Simulation summary

We ran vdW-DF-cx on tetragonal Ca3 Mg4 Sr1 (P4/mmm, No. 123) (remark: without LO-TO splitting) and found that its highest Γ-point phonon frequency is 200 cm^-1.

When cubic Al1 Mn1 (Pm-3m, No. 221) (under uniaxial strain of +1.5% in the [111] direction, other dimensions fixed) is calculated with PBEsol+SOC, the electronic density of states near the Fermi level (within about 0.2 eV) is 1.058 states/eV per atom, the max. atomic spin moment m_s is 1.860 μB and the magnitude of the largest atomic orbital magnetic moment is 0.040 μB. In experiments on unstrained Al1 Mn1 (τ, P4/mmm), the ordered moment is 1.94 μB (for Mn).

We ran HSE06 on rhombohedral Ba4 Bi1 O6 (R-3c, No. 167) (+2.4% equibiaxial strain in (10-10)) and found that its calculated band gap E_g is 0.00 eV.

We ran rev-vdW-DF2 on trigonal Mo3 Se2 Te6 Ti1 (P3m1, No. 156) (-0.5% equibiaxial strain in (0001)) and found that its volume per atom is 24.3 Å³/atom.

We ran r²SCANh on orthorhombic K2 Mn1 Se2 (Ibam, No. 72) (remark: not the ground state) and found that its max. atomic spin moment m_s is 4.435 μB.

When orthorhombic Co2 Pd2 Si1 (Cmmm, No. 65) is calculated with PET-OMat-S (machine-learned potential), the formation energy from the elements is -0.10 eV atom⁻¹.

When hexagonal S1 Zn1 (P6₃mc, No. 186) (at a pressure of 5 GPa) is calculated with MACE-MPA-0 (machine-learned potential), the volume per atom is 19.0 Å³/atom. In experiments on S1 Zn1 (8-layer polytype, P63mc) at ambient pressure, the volume is 19.71 Å³/atom (diffraction).

When monoclinic B8 Mn1 Ti7 (Cm, No. 8) is calculated with SCAN+rVV10 (remark: doubtful: it includes the strain energy of another functional's geometry), the formation energy from the elements is -0.83 eV atom⁻¹.